First-principles data

| Formula | Space group | measured | Method | Remark | Result |
|---|---|---|---|---|---|
| AuGa6Ru5 | Immm, #71 | - | DFT (r2SCAN) | - | total DOS at the Fermi energy calculated with SOC 0.29 per eV per atom |
| Mn3O8Zn2 | P6_3mc, #186 | - | r2SCAN+U | - | formation energy from the elements -1.8 eV atom⁻¹ |
| EuRu2Si2 | I4/mmm | - | DFT (r2SCAN) | - | free-carrier plasma energy without interband screening 3.16 eV; lowest-energy plasmon 17.45 eV; total solar absorptance of an opaque surface 49 %; luminous transmittance T_lum for a 10 nm thin film 31 %; spectral width of the indefinite-permittivity range 0.00 eV; average interband contribution to Im(ε) in the 800–2500 nm range 28 |
| CsBiTeO6 | P312 | - | DFT (r2SCAN) | - | E_above_hull 27 meV atom⁻¹; atomisation energy per atom 3.69 eV atom⁻¹; density ρ 5.41 g cm⁻³; SOC-corrected formation energy -1.154 eV atom⁻¹ |
| CCo4Fe2Ge2 | I4/mmm, #139 | - | DFT (r2SCAN) | - | electric field gradient V_zz at Ge 0.76 ×10²¹ V/m²; Ge quadrupolar asymmetry parameter η_Q 0.00; absolute value of eQV_zz/h at the germanium nucleus 3.61 MHz; highest Ge NQR frequency 0.602 MHz; electric field gradient V_zz at C -0.33 ×10²¹ V/m²; C quadrupolar asymmetry parameter η_Q 0.00 |
| CoFe2Pd3 | Cmmm, #65 | - | DFT (r2SCAN) | - | C_abs/V of a small sphere in water (400–700 nm) 14 μm²/μm³; C_abs/V of a small sphere in water (700–1350 nm) 4.5 μm²/μm³ |
| ZrTcSb | I4/mmm | - | DFT (r2SCAN) | - | free-carrier plasma energy without interband screening 3.70 eV; minimum unscreened plasma energy over polarizations 2.44 eV; lowest-energy plasmon 18.96 eV; total solar absorptance of an opaque surface 51 %; luminous transmittance T_lum for a 10 nm thin film 25 %; spectral width of the indefinite-permittivity range 0.00 eV |
| B3Ge2Ni8 | Pmmn, #59 | - | DFT (r2SCAN) | - | electric field gradient V_zz at Ge 10.2 ×10²¹ V/m²; Ge quadrupolar asymmetry parameter η_Q 0.15; absolute value of eQV_zz/h at the germanium nucleus 48.4 MHz; highest Ge NQR frequency 8.05 MHz |
| Al2COY6 | Fm-3m, #225 | - | DFT (r2SCAN) | metallic, and in good metals electrons carry most of the heat | bulk-to-shear modulus ratio 1.31; compressional wave velocity 6.13 km s⁻¹; v_t 3.77 km s⁻¹; average acoustic velocity 4.16 km s⁻¹; characteristic Debye temperature Θ 441 K; minimal lattice thermal conductivity (k_min) 0.97 W m-1 K-1 |
| LaSc3 | P-6m2, #187 | - | DFT (r2SCAN) | - | mean Bader basin volume V_Bader of La 35.0 Å3; mean Bader basin volume V_Bader of Sc 23.1 Å3 |
| Ag2Ca5Zn | I4/mcm, #140 | - | DFT (r2SCAN) | - | luminous transmittance T_lum for a 10 nm thin film 50 %; spectral width of the indefinite-permittivity range 0.00 eV; average interband contribution to Im(ε) in the 800–2500 nm range 37 |
| C23H22O5 | P1 | - | r2SCAN+rVV10 | - | electron effective mass for density of states calculations 8.6 m_e; effective DOS N_c (T = 300 K) 6.3e+20 cm⁻³; energy of the next conduction band above the lowest one 0.60 eV; effective mass (holes) 7.4 m_e; density of states effective mass of holes 6.8 m_e; N_v at 300 K 4.4e+20 cm⁻³ |
| C14H24Si2 | C2/m | - | r2SCAN+SOC | - | energy separation of the spin-split valence bands 0.00 meV; valence-band spin-splitting strength α_v 0.00 eV Å; CB spin splitting 0.00 meV; k-linear conduction-band spin-splitting coefficient 0.00 eV Å |
| MnPtAuZn | P4mm | - | DFT (r2SCAN) | - | atomic volume 15 Å3/atom |
| BiMg3N | C2/m, #12 | - | DFT (r2SCAN) | - | optical dielectric constant (real part, 633 nm) -1.9; Im(ε) at 633 nm 11 |
| C7H7BrO2 | P2_1, #4 | - | r2SCAN+rVV10 | - | electric field gradient V_zz at Br 72.0 ×10²¹ V/m²; Br quadrupolar asymmetry parameter η_Q 0.04; absolute value of eQV_zz/h at the bromine nucleus 537 MHz; highest Br NQR frequency 269 MHz |
| CuSeO3 | P21/m | CuSeO3 (P21/c): Néel temperature = 8 K (by magnetic susceptibility, on a single crystal) | r2SCAN+U+rVV10 | - | antiferromagnetic-to-paramagnetic transition temperature 35 K; magnetic ordering temperature in the mean-field approximation 52 K; Curie–Weiss temperature 38 K; energy width of the spin-wave spectrum 53 meV; largest spin-wave velocity 4.5 km s⁻¹; magnon velocity (minimum) 2.4 km s⁻¹ |
| Br14In3Tl6 | P3, #143 | - | hybrid DFT (HSE06) | - | calculated bandgap energy 0.9 eV |
| AlB4W | Immm, #71 | - | DFT (r2SCAN) | - | optical dielectric constant (real part, 633 nm) 0.36; Im(ε) at 633 nm 11 |
| Sc2ZnZr | Imm2, #44 | - | DFT (r2SCAN) | - | mean net atomic charge of Sc from Bader analysis 1.18 e; mean net atomic charge of Zr from Bader analysis -0.59 e; mean net atomic charge of Zn from Bader analysis -1.76 e |
| Hf(SO4)2·4H2O | Fddd, #70 | - | r2SCAN+rVV10 | - | mean Bader basin volume V_Bader of Hf 9.5 Å3; mean Bader basin volume V_Bader of H 1.5 Å3; mean Bader basin volume V_Bader of S 3.4 Å3; mean Bader basin volume V_Bader of O 14.5 Å3 |
| C6H10Ag2I2N2S2 | P-1, #2 | - | r2SCAN+rVV10 | - | effective mass of holes at 12° to the b-axis 3.3 m_e; effective mass of holes in a direction inclined at 22° to [10−1] 3.9 m_e; hole effective mass m_h* at 18° from the (001) normal 6.7 m_e |
| Br6CaErTl | P-31c, #163 | - | r2SCAN+rVV10 | 4f levels left out | E_above_hull 19 meV atom⁻¹; density ρ 4.66 g cm⁻³; SOC-corrected formation energy -1.897 eV atom⁻¹ |
| C8H5F | P21 | - | r2SCAN+rVV10 | - | m_e* at 4° from the (100) plane normal 2.9 m_e; electron effective mass m_e* along the b direction 8.7 m_e; electron effective mass in a direction tilted 4 degrees from the c axis 9.7 m_e |
| NiRh4Zn3 | Pmmm, #47 | - | DFT (r2SCAN) | - | mean Bader basin volume V_Bader of Ni 10.4 Å3; mean Bader basin volume V_Bader of Rh 15.8 Å3; mean Bader basin volume V_Bader of Zn 10.3 Å3 |
| BaF7Zn2 | Cmmm, #65 | - | DFT (r2SCAN) | - | spectral width of the indefinite-permittivity range 0.00 eV; average interband contribution to Im(ε) in the 800–2500 nm range 3.0 |
| CaGaMg4 | Pmma, #51 | - | DFT (r2SCAN) | - | mean Bader basin volume V_Bader of Ca 17.6 Å3; mean Bader basin volume V_Bader of Mg 17.8 Å3; mean Bader basin volume V_Bader of Ga 54.8 Å3 |
| La3N2 | R-3m | - | r2SCAN+rVV10 | - | bulk resistivity times mean free path along the axis where the product is largest 28.2 ×10⁻¹⁶ Ω m² |
| O4PdScZn | C2/c, #15 | - | r2SCAN shifted to the HSE06 gap | - | calculated E_onset − E_g 0.54 eV; threshold energy for direct absorption of 10 per micrometer 2.33 eV; direct absorption coefficient at 589 nm 0.00 per μm; ideal solar cell efficiency η (thickness L = 0.5 μm, direct absorption) 13.4 % |
| Li2Fe3VO8 | R-3m | - | hybrid DFT (HSE06) | - | highest Fe on-site moment magnitude within atom-centered spheres 3.99 μB; highest O on-site moment magnitude within atom-centered spheres 0.19 μB |
| C5H8O5Zn | P21/c | - | r2SCAN+rVV10 | - | elastic stiffness constant C44 26.2 GPa; elastic stiffness constant C55 8.4 GPa; elastic stiffness constant C66 8.4 GPa; elastic stiffness constant C15 1.3 GPa; elastic stiffness constant C25 0.3 GPa; elastic stiffness constant C35 -5.8 GPa |
| LaPt4Al6 | P-6m2 | - | DFT (r2SCAN) | - | L* (CIELAB colour) 78; a* (CIELAB colour) 1; b* 7; C* 7 |